Calculations on the (110) surface of orthorhombic tridymite (SiO2) (C2221) (4.4 Å film) with MACE-MPA-0+D3(BJ) (machine-learned potential) yield an E_surf of 0.69 J/m2. Measurements on SiO2 (amorphous) find a mean surface energy of 0.259 J/m² (296 K, surface enthalpy, dried precipitated silica gel, heat of solution calorimetry).
Calculations on the Ti_Na defect in C15 NaPt2 (#227) (1 of 8 replaced) with DFT-PBE yield a near-Fermi-level density of states (DOS, window half-width ≈ 0.4 eV) of 0.530 states/eV per atom and a spin polarization P close to the Fermi level of 11.48 %.
Calculations on LaNiPt4 (Cmmm) with DFT-r2SCAN yield a near-Fermi-level density of states (DOS, window half-width ≈ 0.4 eV) of 0.787 states/eV per atom.
With optB86b-vdW, we obtain for a nanosheet of ordered InSe0.5S0.5 (#164) (3-layer stack) (remark: doubtful) an ionization energy of 5.81 eV.
Calculations on V2Mn (#164) with SevenNet-l3i5 (machine-learned potential) yield a bulk modulus B of 175 GPa.
Calculations on the silver(001) surface (#225) (t_film = 10.1 Å) with DFT (LDA) yield an E_vac − E_F of 4.70 eV. In experiments on it, the work function is 4.64 eV (fcc, single crystal, (001) face).
With DFT-PBE, we obtain for the (11-20) surface of MnCoPb (P63/mmc) (9.0 Å film) an E_surf of 0.39 J/m2.
With PW91, we obtain for TiGeSi (C2/c) a near-Fermi-level density of states (DOS, window half-width ≈ 0.2 eV) of 0.367 states/eV per atom.
Calculations on the HfZrTiN3(010) surface (#44) (t_film = 6.7 Å) with DFT (LDA) yield a near-Fermi-level density of states (DOS, window half-width ≈ 0.2 eV) of 0.353 states/eV per atom.
With MACE-MPA-0 (machine-learned potential), we obtain for the Bi_Si defect in zinc-blende Si0.5Ge0.5 (#216) (1 of 16 replaced) a substitutional energy of 0.93 eV.
Calculations on a sheet of NbWS4 (Pm) (1 layer) with PBE+D3(BJ) yield a theoretical E_gap of 0.00 eV.
Calculations on the B1 magnesium oxide(001) surface (t_film = 8.4 Å) with PW91 yield an E_surf of 0.91 J/m2. Experiment gives the (001) surface of MgO (Fm-3m) a surface energy of 1.2 J/m² ((001) face, extrapolated to 0 K, cleavage or contact angle).
With DFT-r2SCAN, we obtain for Zr3C2N (#162) a near-Fermi-level density of states (DOS, window half-width ≈ 0.4 eV) of 0.309 states/eV per atom.
Calculations on the magnesium metagermanate ilmenite(11-20) surface (t_film = 4.9 Å) with HSE06@PBE yield an electron affinity (EA) of 3.68 eV.
With DFT-PBEsol, we obtain for PtNiGeSi (#31) a near-Fermi-level density of states (DOS, window half-width ≈ 0.2 eV) of 0.291 states/eV per atom.
With revPBE+D3(BJ), we obtain for a sheet of BiSbSeTe2 (R3m) (2 layers) a cleaving energy of 0.68 J/m2.
Calculations on a (001) slab of naumannite (silver selenide) (t_film = 7.7 Å) with DFT-PBEsol yield an ionization energy of 5.19 eV.
With DFT-PBEsol, we obtain for K3NaBa2Sn2O8 (#1) a mass density of 4.768 g/cm³, a ⟨d_NN⟩ of 2.274 angstrom, an a-axis lattice constant of 6.356 angstrom, a b of 6.890 angstrom, a unit-cell edge length c of 7.366 angstrom and a mean K–neighbor distance (5 nearest neighbors) of 2.676 angstrom.
Calculations on HfSi5N8 (#82) with HSE06@PBE yield a theoretical largest eigenvalue gap in the neighborhood of the Fermi level of 4.772 eV and a theoretical electronic gap between occupied and empty levels of 4.772 eV.
With r²SCAN+D3(BJ), we obtain for the neutral V_Te defect (site 4 of 9) in BiSb5Te9 (#1) (30-atom host supercell) an average outward displacement of the defect's nearest neighbors of -0.165 angstrom and a greatest distance moved by any host atom of 0.517 angstrom.
With DFT-PBE, we obtain for bcc tungsten a mean atomic volume of 16.1 Å3/atom. In the lab, it shows a volume of 15.85 Å³/atom (diffraction).
Calculations on the In2GaAlAs4(010) surface (#8) (t_film = 10.5 Å) with DFT-PBE yield a theoretical E_gap of 0.86 eV.
With HSE06@PBE, we obtain for Ga3AlO6 (Cm) a theoretical largest eigenvalue gap in the neighborhood of the Fermi level of 4.497 eV and a theoretical electronic gap between occupied and empty levels of 4.497 eV. In the lab, Al0.5Ga1.5O3 (alloy, monoclinic beta, C2/m) shows a band gap of 5.15 eV (film, XPS energy loss onset).
With DFT-PBE, we obtain for Hg2ZnTe3 (#44) a bulk modulus B of 37 GPa.